When tetragonal CuZn2GaTe4 (I-42m) is calculated with HSE, the theoretical Eg (direct) is 1.70 eV.

We ran r2SCAN+U on MgMo2O4 (Fd-3m) and found that its theoretical Eg (direct) is 3.36 eV.

When rhombohedral Ni4TiGeO8 (R3m) is calculated with HSE, the theoretical Eg (direct) is 2.99 eV, the density is 5.56 g/cm³ and the decomposition energy (negative if stable) is 79 meV/atom.

We ran r2SCANh on triclinic Bi3SbO7 (P-1) and found that its theoretical Eg (direct) is 3.69 eV, its theoretical SOC-corrected band gap is 3.33 eV, its density is 8.70 g/cm³ and its decomposition energy (negative if stable) is -9 meV/atom. When Bi3SbO7 (P-1) is measured, the band gap is 2.71 eV (powder, UV-vis diffuse reflectance).

When orthorhombic Tl2Ag2GeTe4 (Fmm2) is calculated with HSE, the theoretical Eg (direct) is 0.79 eV.

When orthorhombic Ag2CdSiS4 (Pmn21) is calculated with HSE, the theoretical Eg (direct) is 2.20 eV. Experimentally, Ag2CdSiS4 (Pmn21) has a band gap of 2.56 eV (powder, diffuse reflectance).

When ferroelectric LiTaO3 (R3c) is calculated with HSE, the theoretical Eg (direct) is 5.41 eV and the theoretical SOC-corrected band gap is 5.26 eV. As measured, it has a smallest direct gap of 4.9 eV (298 K) and a band gap of 4.7 eV.

When tetragonal Ba2Sr2As2O (I4/mmm) is calculated with HSE, the theoretical Eg (direct) is 1.21 eV.

We ran HSE on monoclinic Ba2(O2)F2 (C2/m) and found that its theoretical Eg (direct) is 5.06 eV.

When sphalerite-type CdTe is calculated with HSEsol, the theoretical Eg (direct) is 1.51 eV, the theoretical SOC-corrected band gap is 1.20 eV, the density is 5.87 g/cm³ and the decomposition energy (negative if stable) is -317 meV/atom. Experimentally, it has a band gap of 1.44 eV (298 K), a band gap of 1.5 eV (sphalerite, at Γ) and a density of 5.86 g/cm³ (300 K).

When AgMg2AlTe4 (I-42m) is calculated with HSE, the theoretical Eg (direct) is 2.68 eV.

We ran HSE on monoclinic InNb3O9 (P21) and found that its theoretical Eg (direct) is 4.42 eV and its theoretical SOC-corrected band gap is 4.29 eV.